First-principles data

RbV3O6 (C2/m, no. 12) was studied in r2SCAN+U, where its volume equals 15.1 Å³/atom.

Within r²SCAN, WOs2B (Pnma, no. 62) is found to have a density of 19.21 g/cm³, an energy above competing phases of 94 meV/atom, a cohesive energy of 7.70 eV/atom and a states at Fermi level of 0.52 per eV per atom.

Within r²SCAN, orthorhombic FeSe2 is found to have a formation energy of -0.30 eV/atom. Measurements on it find a formation enthalpy of -108.7 kJ/mol (powder, 298.15 K, assessed thermochemical data).

Rb2CoCrO4 (I-4, no. 82) was studied in r²SCAN, where its formation energy equals -1.79 eV/atom.

Y3Co4 (Cmcm) was studied in GGA-PBE, where its formation energy equals -0.20 eV/atom.

LuGaO3 (Pnma, no. 62) was studied in HSE, where its computed least direct gap equals 4.69 eV.

Within r2SCANh, LiBO2 (I-42d, no. 122) is found to have a formation energy of -2.59 eV/atom. Experimentally, LiBO2 (P21/c) has a formation enthalpy of -1032.2 kJ/mol (298.15 K).

Cr2Te2I (Pnma, no. 62) was studied in r2SCAN+rVV10, where its volume equals 26.6 Å³/atom.

BaNiO2 (R-3m, no. 166) was studied in r2SCAN+U, where its computed least direct gap equals 2.96 eV.

K3ReO5 (R-3, no. 148) was studied in r²SCAN, where its net magnetic moment equals 0.00 μB/atom.

TlOH (P-3m1, no. 164) was studied in evGW0 from r2SCAN, where its least direct gap by evGW0 equals 3.67 eV.

Within r²SCAN, LiRuGe (P4/nmm) is found to have a volume of 16.5 Å³/atom.

tetragonal BaWO4 was studied in r²SCAN, where its shear modulus equals 26.1 GPa and its Young's modulus equals 69 GPa.

TiCuAl (Amm2) was studied in r²SCAN, where its shear modulus equals 90 GPa and its Young's modulus equals 219 GPa.

Within r2SCANh, ReP2O7 (R-3, no. 148) is found to have a formation energy of -2.12 eV/atom.

Within r2SCAN with spin-orbit coupling, CaBi2SeS3 (R3m, no. 160) is found to have a band gap with spin-orbit coupling in r2SCAN of 0.53 eV.

K4CdP2 (R-3m, no. 166) was studied in r2SCAN+rVV10, where its density equals 2.22 g/cm³, its energy above competing phases equals -46 meV/atom and its cohesive energy equals 2.19 eV/atom.

Y2Pd2In (P4/mbm, no. 127) was studied in r²SCAN, where its net magnetic moment equals 0.00 μB/atom.

Within r²SCAN, CsCrF3 (I4/mcm, no. 140) is found to have a net magnetic moment of 0.00 μB/atom.

PdCl (Cmcm, no. 63) was studied in optB86b-vdW, where its density equals 5.66 g/cm³, its energy above competing phases equals 307 meV/atom and its states at Fermi level equals 0.70 per eV per atom.

Within GGA-PBE, CuTaS2 (P6_3mc, no. 186) is found to have a formation energy of -0.78 eV/atom.

Within PBE0, KPbF3 (R-3, no. 148) is found to have a computed least direct gap of 6.43 eV, a density of 4.96 g/cm³ and an energy above competing phases of -16 meV/atom.

Ac4Mn (P-3m1, no. 164) was studied in r²SCAN, where its volume equals 41.5 Å³/atom.

AuCu3-type ScIn3 (Pm-3m) was studied in the RPA on formation and cohesion (on PBEsol's orbitals) (remark: from fcc In), where its formation energy by the RPA equals -0.34 eV per atom.

Within HSE, RbLuAlF7 (Cmcm) is found to have a computed band gap of 8.60 eV.

Within r2SCAN+rVV10, KCrTe (P4/nmm, no. 129) is found to have a largest atomic moment of 4.01 μB, a magnetisation of 0.00 T and a lead of parallel spins over the best other order of -302 meV per magnetic atom.

Within r²SCAN, HoAuIn (P-62m, no. 189) is found to have a formation energy of -0.87 eV/atom.

Within GGA-PBE, Na2SO4 (Fd-3m) is found to have a density of 2.85 g/cm³, an energy above competing phases of 119 meV/atom and a cohesive energy of 4.21 eV/atom. As measured, Na2SO4 (Fddd) has a cohesive energy of 2877.2 kJ/mol (298 K). As measured, Na2SO4 (thenardite, Fddd) has a density of 2.68 g/cm³.

Au4TeI2 (C2/m) was studied in HSE, where its computed least direct gap equals 1.39 eV.

Within r²SCAN, Ca2Zn3SiP2 (P6_3/mmc, no. 194) is found to have a net magnetic moment of 0.00 μB/atom.

Within r²SCAN, AgGe2SbTe4 (R-3m, no. 166) is found to have a net magnetic moment of 0.00 μB/atom.

Within r2SCAN+rVV10, alpha-MnO(OH) is found to have a largest atomic moment of 3.20 μB, a magnetisation of 0.00 T and a lead of parallel spins over the best other order of -65 meV per magnetic atom.